Computed values

DFT (PBEsol) run on tetragonal Sr₄CuAu (P4/mmm) finished: cell volume per atom = 35 Å3/atom
HSE06 hybrid DFT run on tetragonal Ga₄NSb₂As (I-42m) finished: cell volume per atom = 22 Å3/atom
DFT (PBEsol) run on hexagonal ScAgGa (P-6m2) finished: cell volume per atom = 18 Å3/atom
DFT-LDA run on tetragonal BaAg₂Te₂ (I4/mmm) finished: cell volume per atom = 27 Å3/atom
HSE06 hybrid DFT run on monoclinic K₂GaYO₄ (P2/m) finished: cell volume per atom = 14 Å3/atom
DFT (PBEsol) run on tetragonal Ga₅Sb₂As₃ (I-4m2) finished: cell volume per atom = 25 Å3/atom
r2SCAN meta-GGA run on Li2O (Pnma), -1.2% biaxial strain in the (001) plane finished: cell volume per atom = 7 Å3/atom; vs experimental value: unstrained Li2O (Fm-3m): volume 8.19 Å³/atom (diffraction)
DFT (PBEsol) run on Mg2CdHgTe4 (P3m1), +2% biaxial strain in the (0001) plane finished: cell volume per atom = 35 Å3/atom
r2SCANh run on trigonal SnHgS₂ (P3m1) finished: cell volume per atom = 28 Å3/atom
DFT-LDA run on Mg2CdO3 (P-3m1) finished: cell volume per atom = 10 Å3/atom
DFT (PBEsol) run on La2Pd2PBiO2 (P4mm) finished: cell volume per atom = 19 Å3/atom
r2SCAN meta-GGA run on hexagonal HfPdNiAl (P6₃mc) finished: cell volume per atom = 16 Å3/atom
HISS+SOC run on LaCu2InO4 (P-3m1), +3% biaxial strain in the (0001) plane finished: cell volume per atom = 16 Å3/atom
PET-OMat-S+D3(BJ) (machine-learned potential) run on rhombohedral Li₇TaO₆ (R3), -2.4% biaxial strain in the (0001) plane finished: cell volume per atom = 9 Å3/atom
HISS run on SnGeSe4 (P-42c) finished: cell volume per atom = 29 Å3/atom
DFT (PBEsol) run on trigonal Al₃P₂As (P3m1), at 3 GPa finished: cell volume per atom = 21 Å3/atom
rVV10 run on Cu2SbAsS8 (C2) finished: cell volume per atom = 25 Å3/atom
r2SCAN meta-GGA run on RbCsZn2AsP (C2/m) finished: cell volume per atom = 28 Å3/atom
r2SCAN meta-GGA run on cubic CmPd₂ (Fd-3m) (remark: not the ground state) finished: cell volume per atom = 19 Å3/atom
DFT-LDA run on NbRuNiAl (I-4m2), at 8 GPa finished: cell volume per atom = 13 Å3/atom
HSE06 hybrid DFT run on trigonal Mg₂NiO₃ (P-3m1) finished: cell volume per atom = 9 Å3/atom
DFT (PBEsol) run on tetragonal Cu₄Si (I-42m) finished: cell volume per atom = 13 Å3/atom
PET-OMAD-S (machine-learned potential) run on monoclinic MgHgZnS₃ (Cm) finished: cell volume per atom = 22 Å3/atom
HSEsol run on tetragonal Co₂FePd₅ (I4/mmm) finished: cell volume per atom = 14 Å3/atom